Calculated properties

At the LDA level, the (001) surface plane of HfFe4Ge6 (space group I-42m) (8.6 Å film) shows a work function of 5.2 eV.
According to PBEsol, the (010) surface of Zr2VCN2 (space group Imm2) (6.7 Å film) has a density of electronic states g(E) within roughly 0.2 eV on either side of the Fermi level of 0.313 states/eV per atom, a spin polarization near EF of 12.80 % and a highest spin moment of any atom of 0.759 μ_B.
According to HSE06, the neutral V(S) defect (site 2 of 5) in Cd6HgS5Se2 (space group R3m) (42-atom cell, from the pure elements) has a defect formation enthalpy ΔHf of 3.1 eV.
According to PBEsol, the neutral Mg(i) defect in Sr2MgAg3Bi4 (space group P-4m2) (30-atom cell) has a density of electronic states g(E) within roughly 0.4 eV on either side of the Fermi level of 0.326 states/eV per atom.
At the HSE06 level, Fr2MgS2 (space group Ibam) shows a formation enthalpy of -1.3 eV atom⁻¹.
At the BEEF-vdW level, the neutral V(Sc) defect (site 1 of 2) in ordered YSc0.75In0.25N2 (space group P2/m) (32-atom cell, from the pure elements) (remark: doubtful: it includes the strain energy of another functional's geometry) shows a defect formation enthalpy ΔHf of 9.2 eV.
According to r²SCAN, a neutral Se-on-S antisite in KBiSSe (space group R3m) (28-atom cell, from the pure elements) has a defect formation enthalpy ΔHf of 0.1 eV.
At the PBEsol level, Y2AlCo2Ir (space group C2/m) shows a formation enthalpy of -0.5 eV atom⁻¹.
According to PBEsol, CoPt3Ni3 (space group Imm2) has a density of electronic states g(E) within roughly 0.2 eV on either side of the Fermi level of 1.227 states/eV per atom, a spin polarization near EF of -57.04 %, an isotropic shear modulus μ (Hill approximation) of 102.1 GPa, an isotropic Young's modulus in the Voigt–Reuss–Hill (VRH) scheme of 269.5 GPa, a highest spin moment of any atom of 1.921 μ_B and a Poisson's ratio (Voigt–Reuss–Hill average) of 0.320.
According to HSE06+D3, an isolated sheet of BiSBr (space group P21/m) (5 layers) has a calculated minimum direct band gap of 2.632 eV. As measured, BiSBr (Pnma) has a smallest direct gap of 2.03 eV (film, photothermal deflection spectroscopy).
At the HSE06 level, Ga substituting for Zn in Sc4Zn (space group I4/mmm) (1 in 5) shows a density of electronic states g(E) within roughly 0.4 eV on either side of the Fermi level of 0.986 states/eV per atom.
At the MACE-MPA-0 (machine-learned potential) level, PdNi5Te8 (space group F-43m) shows a formation enthalpy of -0.3 eV atom⁻¹.
According to PET-MAD-S 1.6 (machine-learned potential), BaSiF6 (space group R-3m) has a formation enthalpy of -3.9 eV atom⁻¹. Experiment gives it a formation enthalpy of -2894 kJ/mol (298 K).
At the r²SCAN level, the Nb(Au) defect (next to 10 Au and 2 Sn) in ζ′-Au5Sn (1 in 20) shows a lattice parameter a of 5.160 angstrom, a lattice constant c of 14.40 angstrom, an average distance from the dopant site to its 12 nearest neighbors of 2.933 angstrom and a relative change in volume per atom of 0.150 %.
According to HSE06, the neutral In(Ga) defect in CaIn2Ga2 (space group I4/mmm) (25-atom cell) has a density of electronic states g(E) within roughly 0.4 eV on either side of the Fermi level of 0.237 states/eV per atom.
At the r²SCAN level, the neutral V(Ga) defect (site 1 of 3) in Ga3Al3P5Sb (space group P3m1) (36-atom cell) shows a mean outward relaxation of the nearest neighbours around the defect of -0.069 angstrom and a largest host-atom relaxation distance of 0.174 angstrom.
At the mBEEF level, CaPtP (space group P213) (remark: doubtful: the average over energy may be far from the value at the Fermi level itself, and can even change the other way) shows a density of electronic states g(E) within roughly 0.4 eV on either side of the Fermi level of 0.310 states/eV per atom.
According to r2SCAN+D3(BJ)-ATM+SOC, the N(P) defect in Ga4Al2PAs5 (space group R3) (1 in 4) (remark: doubtful: it includes the strain energy of another functional's geometry) has a substitution energy E_sub of 1.2 eV.
According to r²SCAN, SnC2N4 (space group Pn-3m) (remark: doubtful) has a reciprocal of the direction-averaged inverse hole effective mass of 1.909 m₀.
At the HSE06 level, the (11-20) surface of Na2LiCoH6 (space group P-3m1) (5.0 Å film) shows a calculated minimum direct band gap of 4.226 eV.
According to LDA, the neutral Sc(i) defect in Mg2ScSbO6 (space group R3) (40-atom cell) has a calculated occupied-unoccupied gap of 0.000 eV.
According to MACE-MPA-0 (machine-learned potential), the neutral V(Se) defect (next to 1 Cd and 3 Zn) in ordered Cd0.2Zn0.8Se0.4Te0.6 (space group Cm) (30-atom cell, from the pure elements) has a defect formation enthalpy ΔHf of 3.0 eV.
According to PBEsol, the (110) surface of Ta2VMo3 (space group P4/mmm) (8.9 Å film) has an E_surf of 2.9 J/m^2.
At the mTASK level, an isolated sheet of ZrSn2S6 (space group P-31m) (2 layers) shows an ionization potential (IP) of 7.3 eV.